DFT results

GFN1-xTB (tight binding) run on Ga3P2As (space group Imm2) finished: average volume per atom = 22.9 A^3/atom
BLYP run on Pb3MgNb2O9 (space group P-3m1) finished: average volume per atom = 14.0 A^3/atom
PBE run on stannic sulfide (SnS2) (space group #227) finished: average volume per atom = 24.8 A^3/atom
r2SCAN+D3(BJ)-ATM run on AsPO5 (space group #9) finished: average volume per atom = 13.6 A^3/atom; vs observed: AsPO5 (P212121): volume 11.14 Å³/atom (diffraction)
PET-MAD-S 1.6 (machine-learned potential) run on CsCdI2Br (space group #47) finished: average volume per atom = 38.9 A^3/atom
PBEsol run on PbSi7C8 (space group #156), under 20 GPa pressure finished: average volume per atom = 10.3 A^3/atom
MACE-MPA-0 (machine-learned potential) run on hexagonal La2O3 (space group P-3m1), +3% uniaxial strain along [11-20] finished: average volume per atom = 16.6 A^3/atom; vs observed: unstrained La2O3 (Ia-3): volume 18.62 Å³/atom (diffraction)
PET-OMat-S (machine-learned potential) run on rock-salt europium sulphide, -0.8% strain applied along the [111] axis finished: average volume per atom = 25.2 A^3/atom; vs observed: unstrained EuS (Fm-3m): volume 26.58 Å³/atom (diffraction)
LDA run on ordered In0.5Ga0.5 (space group #39) finished: average volume per atom = 22.9 A^3/atom
PBEsol run on RbLiTa2O6 (space group Pmm2) finished: average volume per atom = 12.7 A^3/atom
PBE run on Ti2PtNiSi4 (space group #6) finished: average volume per atom = 14.5 A^3/atom
SevenNet-l3i5 (machine-learned potential) run on Au2SrSnO4 (space group #164), ε_biax = +2.4% in the (10-10) plane finished: average volume per atom = 18.1 A^3/atom